Computed values

| formula | symmetry | system | functional | remark | result | experimental value |
|---|---|---|---|---|---|---|
| CaSrSb2As2 | Pm, No. 6 | - | r²SCAN | - | electronic density of states near the Fermi level (within about 0.2 eV) 0.248 states/eV per atom | - |
| Sc2TiSiC | P4/mmm | - | TASK | - | electronic density of states near the Fermi level (within about 0.2 eV) 0.601 states/eV per atom | - |
| B4N3As | P3m1, No. 156 | under biaxial strain of -1.2% in the (0001) plane | GFN1-xTB (tight binding) | - | electronic density of states near the Fermi level (within about 0.2 eV) 0.066 states/eV per atom; total energy per atom referenced to zero strain 5.020 meV per atom; average in-plane normal stress (+ tensile, − compressive) -7.855 GPa | - |
| Nb5Pt3 | Cmmm, No. 65 | - | HSE03 | - | electronic density of states near the Fermi level (within about 0.2 eV) 0.638 states/eV per atom | - |
| Ga3PSb2 | P3m1, No. 156 | constrained to the Ga3PAs2 lattice | SCAN | - | electronic density of states near the Fermi level (within about 0.2 eV) 0.027 states/eV per atom | - |
| MgSrCu2 | P63/mmc | on the lattice of MgLaCu2 | AM05+SOC | - | electronic density of states near the Fermi level (within about 0.2 eV) 0.464 states/eV per atom | - |
| BaSrAg4 | Immm | on the lattice of BaSrCu4 | HISS | - | electronic density of states near the Fermi level (within about 0.2 eV) 0.356 states/eV per atom | - |
| AgNi5 | Pmmm, No. 47 | constrained to the AgCu5 lattice | PBEsol | - | electronic density of states near the Fermi level (within about 0.2 eV) 1.676 states/eV per atom; spin polarisation near the Fermi level -78.13 %; maximum local spin moment 0.692 μB | - |
| Mo2SiGe3 | Cm, No. 8 | - | BEEF-vdW | doubtful: the average over energy may be far from the value at the Fermi level itself, and can even change the other way | electronic density of states near the Fermi level (within about 0.2 eV) 0.188 states/eV per atom | - |
| TaNiSi | F-43m | at 5 GPa | AM05 | - | electronic density of states near the Fermi level (within about 0.2 eV) 0.722 states/eV per atom; mean magnitude of the group velocity on the Fermi surface 3.914 10⁵ m/s | - |
| La4Ag3Zn | P4/mmm, No. 123 | - | HSE06 | - | electronic density of states near the Fermi level (within about 0.2 eV) 0.835 states/eV per atom | - |
| SrNbNiAs2 | I-4m2, No. 119 | - | SCAN+rVV10 | - | electronic density of states near the Fermi level (within about 0.2 eV) 0.720 states/eV per atom | - |
| MgYAu2Hg2 | P-3m1, No. 164 | constrained to the MgYAu2Zn2 lattice | PBEsol | - | electronic density of states near the Fermi level (within about 0.2 eV) 0.423 states/eV per atom | - |
| FeAgNi | I4mm, No. 107 | constrained to the FeRhNi lattice | PBEsol | - | electronic density of states near the Fermi level (within about 0.2 eV) 0.878 states/eV per atom; mean magnitude of the group velocity on the Fermi surface 3.214 10⁵ m/s; spin polarisation near the Fermi level -64.69 %; maximum local spin moment 2.577 μB | - |
| B2 RuAl | Pm-3m | - | LDA | - | electronic density of states near the Fermi level (within about 0.2 eV) 0.756 states/eV per atom; mean magnitude of the group velocity on the Fermi surface 5.807 10⁵ m/s; G_VRH 119.8 GPa; Hill-averaged Young's modulus 306.8 GPa; C11 357.3 GPa; C12 170.7 GPa | shear modulus = 106 GPa (polycrystal, experimental column of Table 8), Young's modulus = 267 GPa |
| EuAl2GaSi | I4mm | - | LDA+U | - | electronic density of states near the Fermi level (within about 0.2 eV) 0.462 states/eV per atom; spin polarisation near the Fermi level 0.00 %; maximum local spin moment 6.734 μB | - |
| Ga2Se2Te | R-3m, No. 166 | +1% equibiaxial strain in (0001), other strain components zero | SCAN | - | electronic density of states near the Fermi level (within about 0.2 eV) 0.276 states/eV per atom | - |
| TiCuGeSi | P4/nmm, No. 129 | - | HSE06 | - | electronic density of states near the Fermi level (within about 0.2 eV) 0.414 states/eV per atom; G_VRH 88.04 GPa; Hill-averaged Young's modulus 216.9 GPa; C11 231.3 GPa; C12 102.8 GPa; C13 85.13 GPa | - |
| Sc4As3Se | Cmmm, No. 65 | - | rev-vdW-DF2 | - | electronic density of states near the Fermi level (within about 0.2 eV) 0.254 states/eV per atom | - |
| CdZnGe2Bi4 | I-4, No. 82 | under biaxial strain of -3% in the (001) plane | PBEsol | - | electronic density of states near the Fermi level (within about 0.2 eV) 0.136 states/eV per atom; total energy per atom referenced to zero strain 8.776 meV per atom; average in-plane normal stress (+ tensile, − compressive) -1.458 GPa | - |
| ZrTiNi2Ge4 | P4mm, No. 99 | at 20 GPa | LDA (VWN) | - | electronic density of states near the Fermi level (within about 0.2 eV) 0.638 states/eV per atom | - |
| VRuPtPd | Pmmm, No. 47 | - | LDA | - | electronic density of states near the Fermi level (within about 0.2 eV) 1.012 states/eV per atom; mean magnitude of the group velocity on the Fermi surface 2.966 10⁵ m/s | - |
| TiTaP | Pmmn, No. 59 | constrained to the TiVP lattice | HSE06 | - | electronic density of states near the Fermi level (within about 0.2 eV) 0.358 states/eV per atom | - |
| BaAs2 | P21/m, No. 11 | constrained to the CaAs2 lattice | LDA | - | electronic density of states near the Fermi level (within about 0.2 eV) 0.174 states/eV per atom | - |